Computed values

CdHgZnTe3 [#156] | DFT (r2SCAN) | theoretical electronic band gap 0.60 eV
MnNiCl4, sheet, on the lattice of CdNiCl4 | DFT (PBEsol) | theoretical electronic band gap 0.49 eV
zincblende cadmium sulfide [#216] | HSE03 | theoretical electronic band gap 1.98 eV [observed: band gap 2.42 eV (sphalerite, 298 K)]
sodium hexafluorotitanate (Na2TiF6) [#164] | HSEsol | theoretical electronic band gap 6.77 eV
GeSn4 [#166], +2.4% uniaxial deformation along [010], cell otherwise fixed | DFT (PBEsol) | theoretical electronic band gap 0.00 eV
AgMgBO3 [#15], fixed NaMgBO3 cell | r2SCAN+rVV10 | theoretical electronic band gap 1.53 eV
PbSn4Te5 [#139] | r2SCAN+rVV10 | theoretical electronic band gap 0.28 eV
SnPt2S2Te3Se, sheet | PBE0@PBE | theoretical electronic band gap 2.34 eV
sodium bismuth titanate (NaBiTi2O6) [#99], +1.5% (001) biaxial strain | DFT-LDA (remark: doubtful) | theoretical electronic band gap 2.10 eV [observed: unstrained Na0.5Bi0.5TiO3 (alloy, R3c): optical gap 3.03 eV (ceramic, UV-visible)]
WSTe [P-6m2] | HSEsol (remark: doubtful: the step to a band edge, which was taken from another method's bands, may not hold here) | theoretical electronic band gap 0.27 eV
In2AsSb [#156] | hybrid DFT (HSE06) | theoretical electronic band gap 0.00 eV [observed: InAs0.50Sb0.50 (alloy, zinc blende, F-43m): band gap 0.11 eV (film, 5 K, magneto-infrared transmission)]
NbP [I41md], +1.5% biaxial strain in the (001) plane | DFT (PBEsol) | theoretical electronic band gap 0.00 eV [observed: unstrained NbP (non-centrosymmetric tetragonal, I41md): band gap 0 eV (metallic, no gap)]
FeZrO3 [R3c] | DFT (PBE) | theoretical electronic band gap 0.24 eV
Zr2S3Se [#156] | optB88-vdW | theoretical electronic band gap 0.00 eV
Ca3AsSb [#221], fixed Ca3AsBi cell | r2SCAN+rVV10 | theoretical electronic band gap 0.92 eV
In8P7As [#8], -2% (010) biaxial strain | DFT (PBE) | theoretical electronic band gap 0.35 eV
Mg3Cd2O5 [#166], fixed Mg3Zn2O5 cell | DFT (PBEsol) | theoretical electronic band gap 2.31 eV
titanium dioxide-II | DFT (PBEsol) | theoretical electronic band gap 2.62 eV [observed: TiO2 (Pbcn): band gap 3.18 eV (powder, nanostructure, valence-loss EELS and UV-VIS diffuse reflectance)]
Ga2InB3P6 [#156] | DFT-LDA | theoretical electronic band gap 0.00 eV
CuAlAsBr [#24], (001) biaxial strain, ε_∥ = +1.6%, ε_⊥ = 0 | MS2 | theoretical electronic band gap 1.35 eV
Pd3Ni3GeSi2 [P-6], +2.4% biaxial strain in the (0001) plane | DFT (PBE) | theoretical electronic band gap 0.00 eV
MoVC2 [Pmma] | vdW-DF-cx | theoretical electronic band gap 0.00 eV
Y3ReB7 [#63] | WC | theoretical electronic band gap 0.00 eV
BePdF6 [#148], -1.2% (0001) biaxial strain | HSE06@PBE | theoretical electronic band gap 3.66 eV
indium(III) iodide (InI3), sheet | HSE06+D3(BJ) | theoretical electronic band gap 2.77 eV
In4GaP2As3 [#160] | DFT-LDA | theoretical electronic band gap 0.00 eV
Al6Sb5Bi [#115] | hybrid DFT (HSE06) | theoretical electronic band gap 1.63 eV
yttrium dialuminide (YAl2) [#227], +1% (001) biaxial strain | PW91 | theoretical electronic band gap 0.00 eV [observed: unstrained YAl2 (Fd-3m): band gap 0 eV (a metal, no gap)]
LaSc2BiO6 [#146] | DFT (PBE) | theoretical electronic band gap 3.05 eV
SiGe [#160] | GFN1-xTB (tight binding) | theoretical electronic band gap 0.24 eV [observed: Si0.5Ge0.5 (alloy, amorphous): optical gap 1.45 eV (film, hydrogenated a-Si,Ge:H, about 50 at.% Ge, glow discharge, Tauc plot)]
KLiH2O2 [Pm], -3% biaxial strain in the (100) plane | HSE06@PBE | theoretical electronic band gap 4.79 eV
lead bromide (PbBr2) [#136] | DFT (PBEsol) | theoretical electronic band gap 2.48 eV [observed: PbBr2 (Pnma): band gap 4.1 eV (8 K, two-photon excitation spectroscopy)]